| Crystal | Space group | System | Method | Theoretical band gap [eV] | lab value |
|---|---|---|---|---|---|
| As4NbTa | P2/m | 1 + 1 superlattice | HSE | 0.0 | - |
| BiSeTe | C2/m | - | WC | 0.0 | - |
| Hf4Ni | I4/mmm | - | r²SCAN | 0.0 | - |
| AgAl | P-3m1 | 2 + 2 superlattice | GGA-PBEsol | 0.0 | - |
| MnSeTe | - | atomically thin sheet, two layers, parallel, Se over Se | rVV10 | 0.0 | - |
| Cu2InSe4Tl | P222_1 | 2 + 2 superlattice | GGA-PBEsol | 0.0 | - |
| CuIrTi2Zr2 | Pmm2 | 2 + 2 superlattice | HSE | 0.0 | - |
| BaSr3In4P4 | I4mm | - | HISS | 0.0 | - |
| GaTi2Zn3 | R-3m | - | PBEsol+SOC | 0.0 | - |
| H2KO6RbS2 | P1 | 1 + 1 superlattice | B3LYP | 6.8 | - |
| LaO8Ta2Y | P2 | 1 + 1 superlattice | GGA-PBEsol | 3.9 | - |
| SnGeSi6 | I-4 | 1 + 1 superlattice | HSE | 1.1 | - |
| MgN3PZn | Cm | 1 + 1 superlattice | DFT-LDA | 3.0 | - |
| AgGaSSe | Pmm2 | 3 + 3 superlattice | HSE | 1.1 | AgGaSSe (alloy, I-42d): band gap 2.33 eV (nanostructure, UV-vis absorption edge extrapolation) |
| AlScTe3 | Imm2 | 1 + 1 superlattice | WC | 1.4 | - |
| Cr2Ga | I4/mmm | - | AM05 | 0.0 | - |
| Ge2La2Lu2O | I4/mmm | - | GGA-PBEsol | 0.0 | - |
| CdCr2Hf4Zn | Pmmm | 2 + 2 superlattice | HSE | 0.0 | - |
| MgGeSbAs | I212121 | 1 + 1 superlattice | SG4 | 0.2 | - |
| SSeY | Pmmm | 1 + 1 superlattice | r²SCAN | 0.5 | - |
| Sc3Zr | P2_1/m | - | GGA-PBEsol | 0.0 | - |
| AlC2InV4 | P-6m2 | 1 + 1 superlattice | MS2 | 0.0 | - |
| AlMo2N | P-6m2 | - | rMS-RPBEl | 0.0 | - |
| Fe4GeMn2Si | P4/mmm | 1 + 1 superlattice | WC | 0.0 | - |